formula, space group, system, theory, remark, result, experimental value
ordered In0.5Ga0.5N, P3m1, -, PET-MAD-S 1.6 (machine-learned potential), -, volume 13 Å³ per atom, -
willemite-II Si3N4, -, +2% biaxial strain in the (001) plane, PBE0@PBE, -, calculated smallest direct gap 6.294 eV, "unstrained Si3N4 (Fd-3m): band gap = 4.85 eV (powder, soft X-ray emission and absorption)"
Sr2HfPbO6, P4/mmm, -, r2SCAN meta-GGA, doubtful, hole mass (harmonic mean over directions) 0.568 m_e, -
AlN, -, two-dimensional structure, DFT (PBE), -, electron affinity 2.4 eV, -
W2MoO9, Cmmm, +1.5% biaxial strain in the (100) plane, DFT (PBEsol), -, lattice constant a 7.349 Å; lattice constant b 12.96 Å; lattice constant c 3.849 Å; density 5.506 g/cm³; mean distance to the nearest neighbour 1.908 Å; shortest distance from O to its first shell of neighbours 1.894 Å, -
BeCu2SiC2, P-6m2, -, rev-vdW-DF2, -, volume 11 Å³ per atom, -
FeCoPt2, F-43m, -, DFT (PBE), -, net moment 1.4 μB per atom, -
RbAu4In2, I4/mcm, +1.6% uniaxial strain along [001], PET-MAD-S 1.6 (machine-learned potential), -, volume 24 Å³ per atom, "unstrained RbAu4In2 (I4/mcm): volume = 23.06 Å³/atom (293 K, diffraction)"
K6ZnS4, P6_3mc, +1.5% uniaxial strain along [11-20], r2SCAN meta-GGA, doubtful, hole mass (harmonic mean over directions) 1.552 m_e, -
ordered In0.75Ga0.25P, Amm2, -, DFT (PBEsol), -, density 4.649 g/cm³; mean distance to the nearest neighbour 2.453 Å; lattice constant a 4.078 Å; lattice constant b 8.162 Å; lattice constant c 11.55 Å; mean distance from the P site to its 4 nearest neighbours 2.500 Å, -
TiSiC2, P6_3mc, -, SevenNet-0 (machine-learned potential), without LO-TO splitting, top optical phonon 742 cm⁻¹, -
Ti3Pd3GeSi2, P-62m, at 12 GPa, DFT-LDA, -, density of states within about 0.2 eV of the Fermi level 0.509 states/eV per atom, -
rocksalt PbS, -, -, DFT (PBE), -, bulk modulus 53 GPa, bulk modulus = 52.9 GPa
WNb2SnS8, C2/m, on the lattice of WTi2SnS8, DFT (PBE), -, calculated band gap 0.0 eV, -
Ag2ZnGeS4, I-4, +0.75% biaxial strain in the (001) plane, AM05, -, calculated smallest direct gap 0.983 eV, "unstrained Ag2ZnGeS4 (tetragonal, I-42m): band gap = 2.5 eV"
PdAuSn8, C222, -0.8% uniaxial strain along [010], MACE-MPA-0 (machine-learned potential), -, volume 25 Å³ per atom, -
ordered TaWSe3.5Te0.5, P1, "+2.4% uniaxial strain along [001], other dimensions held", PBE+D3(BJ), doubtful: it relaxed to a cell whose proportions differ from the given one's by over 8%, calculated band gap 0.0 eV, -
rhombohedral LaAlO3, -, -, PBE+D3, -, hole mass (harmonic mean over directions) 1.664 m_e, -
ordered Zn0.5Cd0.5Cl2, -, two-dimensional structure, DFT (PBEsol), -, ionization potential 7.8 eV, -
In3GaSb4, Amm2, -, DFT (PBEsol), without LO-TO splitting, top optical phonon 194 cm⁻¹, -
LuAuSn, P63mc, at 6 GPa, WC, -, volume 21 Å³ per atom, LuAuSn (F-43m) at ambient pressure: volume = 23.58 Å³/atom (diffraction)
GeSi9, I-4m2, +0.8% uniaxial strain along [100], GFN1-xTB (tight binding), -, "hole mass (harmonic mean over directions) 0.288 m_e; energy relative to the unstrained cell 0.525 meV/atom; uniaxial stress, positive in tension 0.942 GPa", -
BiGaN2, R-3m, -, PET-MAD-S 1.6 (machine-learned potential), without LO-TO splitting, top optical phonon 535 cm⁻¹, -
LiCdAuSn, F-43m, -, DFT (PBEsol), -, density 9.625 g/cm³; mean distance to the nearest neighbour 2.899 Å; lattice constant a 6.696 Å; mean distance from the Au site to its 8 nearest neighbours 2.899 Å, -
ordered Mg0.25Zn0.75Se, P3m1, on the lattice of MgZn3S4, DFT (PBE), -, mean distance to the nearest neighbour 2.374 Å; mean distance from the Se site to its 4 nearest neighbours 2.387 Å, -
ordered In0.5Ga0.5As0.75Sb0.25, R3m, +1.5% uniaxial strain along [0001], SevenNet-l3i5 (machine-learned potential), -, "energy relative to the unstrained cell 1.343 meV/atom; uniaxial stress, positive in tension 1.028 GPa", -
HfPt2S6, C2/m, -, DFT (PBE), -, calculated smallest direct gap 1.052 eV, -
CaCeCuO4, Aem2, "+1% biaxial strain in the (001) plane, other dimensions held", DFT-LDA, -, mean distance to the nearest neighbour 2.039 Å; shortest distance from Ca to its first shell of neighbours 2.213 Å; longest distance from Ca to its first shell of neighbours 2.668 Å, -
ZnPt2In3, R3m, on the lattice of MgPt2In3, DFT (PBE), -, density of states within about 0.2 eV of the Fermi level 0.442 states/eV per atom, -
Ag2NiSn, Pmn2_1, -0.8% biaxial strain in the (010) plane, PET-OMat-S (machine-learned potential), -, "energy relative to the unstrained cell 0.468 meV/atom; mean in-plane stress, positive in tension -0.518 GPa", -
Pb3ZrSn2O9, Pmm2, +0.5% biaxial strain in the (001) plane, r2SCAN meta-GGA, -, longest distance from O to its first shell of neighbours 2.180 Å; strain normal to the (001) plane -0.424 %, -
HfTaNb2C4, P-6m2, -, DFT (PBE), -, lattice constant a 3.742 Å; lattice constant c 8.955 Å; density 9.070 g/cm³; mean distance to the nearest neighbour 2.161 Å; shortest distance from Ta to its first shell of neighbours 2.161 Å; longest distance from Ta to its first shell of neighbours 2.212 Å, -